At the r²SCAN+rVV10 level, Ag2HgSnTe2Se2 (space group P1) shows a cell volume per atom of 30.3 A^3/atom.

According to r²SCAN+rVV10, Ho10AsTe11 (space group P-1) (nonmagnetic calculation) has a cell volume per atom of 29.9 A^3/atom.

According to r²SCAN, Ba7Ga32SnO56 (space group C2) (nonmagnetic calculation) has a cell volume per atom of 14.9 A^3/atom.

At the r²SCAN level, Y2Zr2N3 (space group Cm) shows a cell volume per atom of 15.3 A^3/atom.

According to r²SCAN, Sm2Cu2Tl (space group Cmmm) has a cell volume per atom of 22.4 A^3/atom.

According to GGA-PBEsol, Cu4O3 (space group I4_1/amd) has a cell volume per atom of 11.7 A^3/atom. In experiments on it, the volume is 12.09 Å³/atom (diffraction).

According to rev-vdW-DF2, NbTe2 (niobium(IV) telluride) (space group P-6m2) has a cell volume per atom of 26.3 A^3/atom. Measurements on NbTe2 (C2/m) find a volume of 26.20 Å³/atom (diffraction).

According to r²SCANh, MgSiSbP (space group I2_12_12_1) has a cell volume per atom of 24.9 A^3/atom.

According to r²SCAN+D4, ScAl7C32N16H32Br24 (space group C2) has a cell volume per atom of 15.6 A^3/atom.

According to r²SCAN, hcp zirconium (nonmagnetic calculation) has a cell volume per atom of 23.5 A^3/atom. In the lab, Zr (P63/mmc) shows a volume of 23.28 Å³/atom (diffraction).

According to r²SCAN+rVV10, In2GeTe (space group P-4m2) has a cell volume per atom of 32.2 A^3/atom.

According to rev-vdW-DF2, ZrTaS4 (space group P2/m) has a cell volume per atom of 20.6 A^3/atom.

At the r²SCAN level, Sc15Ta16O60(AsO4) (space group C2) shows a cell volume per atom of 11.7 A^3/atom.

According to r²SCAN, ordered Hf0.5Zr1.5C (space group P-3m1) (nonmagnetic calculation) has a cell volume per atom of 17.2 A^3/atom.

At the r²SCAN level, BaGaGe (space group P6_3/mmc) shows a cell volume per atom of 27.9 A^3/atom.

According to r²SCAN, CeMoN2 (space group Pnma) has a cell volume per atom of 12.6 A^3/atom.

According to r²SCAN+rVV10, PbGa2I6 (space group R3) has a cell volume per atom of 40.4 A^3/atom.

At the r²SCAN+rVV10 level, ordered Cd0.25Zn0.75GeN2 (space group P1) shows a cell volume per atom of 11.7 A^3/atom.

At the r²SCAN level, D022 VPd3 (space group I4/mmm) shows a cell volume per atom of 14.5 A^3/atom. In the lab, VPd3 (I4/mmm) shows a volume of 14.34 Å³/atom (diffraction).

According to r²SCAN, CaRhSi3 (space group I4mm) has a cell volume per atom of 17.1 A^3/atom.

At the r²SCAN+rVV10 level, LiCaSnN (space group I4mm) shows a cell volume per atom of 17.2 A^3/atom.

According to r²SCAN, Ba2Zr3S8 (space group C2/m) has a cell volume per atom of 27.8 A^3/atom.

At the r²SCAN level, Zr4In2N (space group I4_1/amd) shows a cell volume per atom of 19.6 A^3/atom.

At the r²SCAN level, ordered PbTe0.5S0.5 (space group R-3m) shows a cell volume per atom of 30.5 A^3/atom.